First-principles data

According to GGA-PBEsol, Y2Ni4In3 [P-3m1, #164] has a V/N of 17.3 Å³/atom.

At the PET-OMAD-S+D3(BJ) (machine-learned potential) level, TiZr2S5Se [Cm] (-2.25% biaxial strain in the (001) plane) shows a V/N of 19.1 Å³/atom.

According to PET-MAD-S 1.6 (machine-learned potential), La4Rh2Cu3Au [Cm, #8] (ε_biax = +2% in the (001) plane) has a V/N of 22.7 Å³/atom.

According to PET-MAD-S 1.6 (machine-learned potential), Mg2RhAl3 [R-3m] has a V/N of 16.7 Å³/atom.

At the HSE level, YCuW2O8 [P-1] shows a V/N of 13.0 Å³/atom. Experimentally, YCuW2O8 (P1) has a volume of 12.59 Å³/atom (diffraction).

At the LDA level, PtSi4 [Ccce, #68] shows a V/N of 15.0 Å³/atom.

According to PET-OMat-S (machine-learned potential), Co4RhVS8 [R3m, #160] has a V/N of 15.5 Å³/atom.

At the r²SCAN level, Pt8SeS7 [P1] shows a V/N of 17.5 Å³/atom.

At the HSE03 level, YRu2NiGa4 [R-3m, #166] shows a V/N of 15.9 Å³/atom.

At the SevenNet-l3i5 (machine-learned potential) level, K2PbZn2S4 [C2/m, #12] shows a V/N of 26.2 Å³/atom.

According to GGA-PBEsol, Sr4MgZn3Ge4 [Imm2] has a V/N of 24.4 Å³/atom.

At the HSE level, In8GaSi [P1, #1] shows a V/N of 25.0 Å³/atom.